DFT results

Within PBEsol, the Hf-Rh-Al compound HfRh2Al5 (#8) is found to have a V/N of 15.5 Å3/atom.

Within r2SCAN, Sr3Sc2ZrO9 (P-3m1) is found to have a V/N of 14.1 Å3/atom.

the Fe-Au compound FeAu (#166) (spins ferromagnetic) was studied in WC, where its V/N equals 14.9 Å3/atom.

the Li-Cu-In compound Li2CuIn (#216) was studied in LDA, where its V/N equals 14.5 Å3/atom.

Within r2SCAN, CoPdNi4 (C2/m) (-1.5% uniaxial strain along [100]) is found to have a V/N of 11.4 Å3/atom.

the Sc-Cu-Au compound Sc3CuAu (#10) was studied in vdW-DF3-opt2, where its V/N equals 20.5 Å3/atom.

Within PET-OMat-S (machine-learned potential), cadmium zinc gallium nitride (Cd4ZnGaN2) (#187) is found to have a V/N of 17.8 Å3/atom.

Within r2SCAN, WGeO4 (#52) (+2% biaxial strain in the (001) plane) is found to have a V/N of 13.5 Å3/atom.

the Lu-Zn-Ni compound Lu2ZnNi2 (#71) (-3% uniaxial strain along [100]) was studied in PBEsol, where its V/N equals 16.6 Å3/atom.

scandium thallium oxide (Sc3TlO) (#221) was studied in r2SCAN, where its V/N equals 17.5 Å3/atom.

lead iron hydride (Pb2FeH6) (#225) was studied in r2SCAN, where its V/N equals 11.0 Å3/atom.

chalcopyrite AgAlSe2 (I-42d) (+0.8% uniaxial strain along [110]) was studied in r2SCAN, where its V/N equals 24.6 Å3/atom. Experiment gives unstrained AgAlSe2 (I-42d) a volume of 23.83 Å³/atom (diffraction).